HSE06+D3 gives B₂F₁₂Hg₃ (space group P6₃) a formation energy per atom of -2.2 eV per atom. r²SCAN+rVV10 predicts that As₂Se₂W (space group P3m1) has an average volume per atom of 23 A^3/atom. DFT-r2SCAN gives Pb₄Ir₃WO₁₄ (lead iridium tungsten oxide) (space group R3̄m) a formation energy per atom of -1.3 eV per atom. DFT-HSE06 gives scheelite-type BiNaO₈W₂ (space group I4̄) a calculated E_g (direct) of 4.74 eV and a calculated fundamental gap including spin–orbit effects of 3.64 eV. As measured, BiNaO8W2 (alloy, I41/a) has a band gap of 3.6 eV (10 K, optical transmission). DFT-r2SCAN gives the (112) surface of TiNiGe (space group Pnma) (no spin) a work function of 4.5 eV. HSEsol predicts that stannite Cu₂HgSiTe₄ (space group I4̄2m) has an average volume per atom of 27 A^3/atom. DFT-r2SCAN gives FHMgO (space group Pnma) a bulk elastic modulus of 76 GPa. DFT-r2SCAN gives Ac₄InLaNi₂Pd₂ (space group P2/m) a formation energy per atom of -0.5 eV per atom. r²SCAN+rVV10 predicts that Tl₂TiO₅ (thallium titanium oxide) (space group Pnma) (remark: no self-trapped carrier was found) has a stabilization energy due to electron self-trapping of 0.00 eV. r²SCAN+rVV10 gives Sn₃Te₄ (tin telluride) (space group R3̄m) an average surface energy γ_avg of the Wulff particle of 0.29 J/m2, a largest {hkl} Wulff area fraction of 39 %, a flatness of the Wulff polyhedron of 2.19, an elongation of the crystal's equilibrium form of 1, a Wulff shape sphericity Ψ of 0.83 and a formation energy at a particle size of 5 nm of -0.170 eV per atom. DFT-HSE06 gives Ba₂H₂MgS₂ (space group I4/mmm) a calculated band gap E_g of 3.4 eV. r²SCAN+D4 gives Hf2TiS6 (space group P-3m1) a formation energy per atom of -1.7 eV per atom. r²SCAN+U+rVV10 predicts that TiVO₄ (titanium vanadium oxide) (space group C2/m) has a bulk elastic modulus of 182 GPa. DFT-PBEsol gives the (101̄3) face of Mo₂GaN (molybdenum gallium nitride) (space group P6₃/mmc) a surface formation energy of 1.6 J/m2. r²SCAN+rVV10 gives Li8Ge2TeSe7 (space group P21/m) an average volume per atom of 22 A^3/atom. r²SCAN+U predicts that Cu₂Fe₂Mo₃O₁₂ (copper iron molybdenum oxide) (space group Pbcn) has a magnetic moment per atom of 0.0 μ_B/atom.